DFT results

[r2SCAN+rVV10] C3H7N3O4S in P21/c: volume = 9.0 Å³ per atom; vs lab value: volume = 9.39 Å³/atom (130 K, diffraction)
[DFT-r2SCAN] LaFeNi2 in P63/mmc: volume = 17.9 Å³ per atom
[r2SCAN+rVV10] C₁₂H₁₈Cl₂N₂O₂ in P1̄: volume = 9.3 Å³ per atom; vs lab value: volume = 9.98 Å³/atom (298 K, diffraction)
[r2SCAN+rVV10] ordered Cs₀.₅Rb₀.₅CaP in P4mm: volume = 33.3 Å³ per atom
[r2SCAN+rVV10] Sr8Bi5Cl in I-4: volume = 36.3 Å³ per atom
[r2SCAN+rVV10] RuI₂Cl₂ in Cmmm: volume = 28.1 Å³ per atom
[DFT-r2SCAN] Sr3Zn2Al4 in P-6m2: volume = 26.4 Å³ per atom
[r2SCAN+U] Ac₄Ti₄O₁₁ in Pm: volume = 13.8 Å³ per atom
[r2SCAN+U+rVV10] PbMnVCl₆ in P3̄1c: volume = 25.0 Å³ per atom
[r2SCAN+rVV10] Ba2BN2Br in R-3m: volume = 25.1 Å³ per atom
[r2SCAN+rVV10] C20H26MnN4O12S2 in P-1: volume = 9.0 Å³ per atom
[r2SCAN+rVV10] Cs₄Na₂BiAs in P6̄m2: volume = 42.6 Å³ per atom
[DFT-r2SCAN] Ca₃PaNp₂N₆ in C2/m: volume = 15.5 Å³ per atom
[DFT-r2SCAN] PdPtIn in P2₁/m: volume = 16.6 Å³ per atom
[DFT-r2SCAN] Ba₇Ca₅ in Cmmm: volume = 55.5 Å³ per atom
[r2SCAN+rVV10] YAu2Te3 in C2/m: volume = 28.6 Å³ per atom
[DFT-r2SCAN] TiNb₁₄Mo in Cmmm: volume = 17.8 Å³ per atom
[r2SCAN+rVV10] Ba₃SrSb₃ in P2₁3: volume = 39.3 Å³ per atom
[DFT-r2SCAN] YAgP₂ in P4/nmm: volume = 18.8 Å³ per atom
[r2SCAN+rVV10] Na2Al2Sb3 in P21/c: volume = 27.8 Å³ per atom; vs lab value: volume = 28.07 Å³/atom (293 K, diffraction)
[DFT-r2SCAN] MgCuZn in P-4m2: volume = 14.9 Å³ per atom
[r2SCAN+rVV10] BaAtCl in Pnma: volume = 35.8 Å³ per atom
[DFT-r2SCAN] Ba(O₂)F in Cm: volume = 16.8 Å³ per atom
[DFT-r2SCAN] Sc₆Ni₂Te in Immm: volume = 20.9 Å³ per atom
[DFT-r2SCAN] Y₃IrPt₂In₃ in P6̄2m: volume = 21.6 Å³ per atom
[DFT-r2SCAN] LaPu₄S₅ in C2/m: volume = 23.2 Å³ per atom
[DFT-r2SCAN] MgRh4Zn8 in I4/mmm: volume = 15.2 Å³ per atom
[r2SCAN+rVV10] AgPuBr₆ in C2/m: volume = 31.0 Å³ per atom
[DFT-r2SCAN] Y2CoRu3Si4 in P-4m2: volume = 16.1 Å³ per atom
[r2SCAN+U] CuV6O15 in P1: volume = 12.1 Å³ per atom
[DFT-r2SCAN] BaMg₄Ag₄ in I4/m: volume = 25.0 Å³ per atom
[DFT-r2SCAN] Ce2CuIn8 in P4/mmm: volume = 24.7 Å³ per atom